Computed values

A slab model of the (110) surface of RuPt3 (≈10-Å-thick layer, film plane {100} in the underlying cubic frame, outermost Pt exchanged for Pd) was studied in r²SCAN, where its net magnetic moment μ equals 0.2 μ_B/atom.
The Au(Fe) defect in rhombohedral BiFeO3 (substitution level 1/8) was studied in r²SCAN+rVV10, where its energy of substitution equals 5.3 eV.
A sheet of HfZrS2Se2 was studied in mBEEF, where its electron affinity (EA) equals 5.3 eV.
The N(S) defect in CaAg2SnS4 (I-42m) (substitution level 1/16) was studied in r²SCAN, where its total spin moment per cell equals 1 μ_B and its maximum atom-resolved spin moment equals 0.480 μ_B.
Within BEEF-vdW, a (001) slab of VPd (P4/nmm) (t_film = 17.8 Å) is found to have a vacuum work function of 5.0 eV.
Within r²SCAN+rVV10+SOC, Hf4GeSi (P4/mcc) (remark: doubtful: it includes the strain energy of another functional's geometry) is found to have a formation energy from the elements of -0.8 eV atom⁻¹.
A 2D form of PdV2Te6 (C2/m) (2-layer slab) was studied in rVV10, where its energy of cleavage equals 0.6 J m⁻².
Within HSE06, the Ir(V) defect in ScVO4 (C2/c) (substitution level 1/4) is found to have a calculated largest gap near EF of 1.657 eV, a calculated energy gap between occupied and unoccupied states of 1.657 eV, a total spin moment per cell of 2 μ_B and a maximum atom-resolved spin moment of 1.165 μ_B. Measurements on undoped ScVO4 (I41/amd) find an optical gap of 3.49 eV (77 K, lowest band of the luminescence excitation spectrum).
A (001) slab of Y2Al3Si2 (C2/m) (t_film = 6.4 Å) was studied in PBEsol, where its surface energy equals 1.4 J m⁻².
Within TPSS, the neutral V(Ba) defect in BaAgSn (P4/nmm) (24-atom simulation cell) is found to have a D(E) averaged from about 0.4 eV below to about 0.4 eV above EF of 0.692 states/eV per atom.
Within PBEsol, the Na(Sr) defect in SrTa2O6 (Pnma) (substitution level 1/4) is found to have a total spin moment per cell of 0.999 μ_B and a maximum atom-resolved spin moment of 0.111 μ_B.
Within r²SCAN, the neutral In(i) defect in In3Ga4P6As (Cm) (28-atom simulation cell) is found to have a maximum atomic displacement in the host lattice of 2.381 Å.